Formula; Symmetry; System; observed; Functional; Remark; Result
Ag₂CdSiTeS₃; Cm; -; -; HSE06; -; V/N 24.5 Å^3/atom
PbMo6Se8; R-3; -; Pb0.5Mo3Se4 (alloy, rhombohedral, R-3): density = 7.42 g/cm³ (directly measured density); r2SCAN; -; "D_calc 7.25 g/cm³; energy relative to competing phases 2 meV per atom; E_coh per atom 4.40 eV/atom; Fermi-level density of states 0.47 per eV per atom"
Zn₃MnS₄ (101̄0) surface; P3m1; -; -; r2SCAN+rVV10; -; surface energy σ 0.65 J/m2
Nb2FeB2; P4/mbm; (110) surface; -; r2SCAN; -; surface energy σ 3.35 J/m2
Gd₃Cu₃Sb₄; I4̄3d; -; -; r2SCAN; -; "stabilisation energy of non-collinear magnetic order with respect to the lowest-energy collinear order 0.7 meV per magnetic atom; non-collinear energy gain ΔE at fixed cell and atomic positions 0.6 meV per magnetic atom; E(lowest coplanar or collinear) − E(noncoplanar) 0.0 meV per magnetic atom; energy gain ΔE of the lowest spin order identified, collinear or noncollinear, vs. the candidate's own order 1.0 meV per magnetic atom; spin-spin angle θij of the nearest noncollinear pair 120 °; net magnetisation per magnetic atom with non-collinear spins allowed 0.00 μ_B"
PaCo₃; Pm3̄m; -; -; OFR2; -; V/N 13.3 Å^3/atom
Ag3MnCl6; P21/c; -; -; HSE06; -; calculated E_gap 1.43 eV
CaTh₃As₄; Pm3̄m; -; -; r2SCAN; -; V/N 27.1 Å^3/atom
Mg2WO5; Cmcm; -; -; r2SCAN; -; formation energy per atom -2.66 eV/atom
NaCl-type barium monosulfide; -; -; cohesive energy = 918 kJ/mol, or 4.76 eV per atom (heats of formation); diffusion Monte Carlo on cohesion (with LDA's fixed nodes); -; atomisation energy per atom calculated with diffusion QMC 4.89 eV/atom
Ru₅ZnSi₄; P4/mmm; -; -; r2SCAN; -; bulk elastic modulus 246 GPa
wurtzite-kesterite CZSiS; -; -; Cu2ZnSiS4 (Pmn21): volume = 18.26 Å³/atom (296 K, diffraction); HSE06; -; V/N 18.4 Å^3/atom
BaZrN₂; P4/nmm; -; -; diffusion Monte Carlo on cohesion (with LDA's fixed nodes, against r2SCAN); -; DMC correction to the cohesive energy 0.00 eV/atom
ZnInAsSe; R3m; (01-18) surface; -; r2SCAN+rVV10; -; surface energy σ 0.60 J/m2
AlSiCN; Pmn21; -; -; GW (G₀W₀@HSE06); -; calculated E_gap 4.78 eV
sodium hexafluorostannate(IV) (Na₂SnF₆); P4₂/mnm; -; -; the RPA on formation and cohesion (on r2SCAN's orbitals); -; RPA cohesive energy 3.97 eV/atom
RbLiS; P4/nmm; -; volume = 23.67 Å³/atom (diffraction); r2SCAN; -; V/N 23.6 Å^3/atom
Ba4Sc3O10; I4/mmm; -; -; r2SCAN; the magnetic order is undecided; "largest atom-resolved magnetic moment 0.34 μ_B; μ_0M_s 0.13 T; magnitude of the spin polarization at the Fermi level 100 %; energy by which FM order is favored over the best competing order 4 meV per magnetic atom"
chalcopyrite cadmium tin diarsenide; -; -; -; the RPA on a second structure type (on r2SCAN's orbitals); -; "random phase approximation (RPA) energy difference, α-NaFeO₂-type minus given structure 162 meV per atom; magnitude of the RPA total-energy difference relative to the α-NaFeO₂-type phase 162 meV per atom"
Sr₂GdMoO₆; P2₁/c; -; -; HSE06; -; formation energy per atom -2.81 eV/atom
Zr₉Ni₁₁; I4/m; -; -; r2SCAN; -; formation energy per atom -0.36 eV/atom
L12-ordered Mn₃Ir; -; -; -; r2SCAN; -; bulk elastic modulus 143 GPa
WMoO₄; Cmmm; -; -; r2SCAN+U; -; calculated smallest valence-to-conduction band separation at the same k-point 0.51 eV
Ge₂MoO₆; C2/c; -; -; r2SCAN+U; -; "largest atom-resolved magnetic moment 1.07 μ_B; μ_0M_s 0.20 T; energy by which FM order is favored over the best competing order 1 meV per magnetic atom"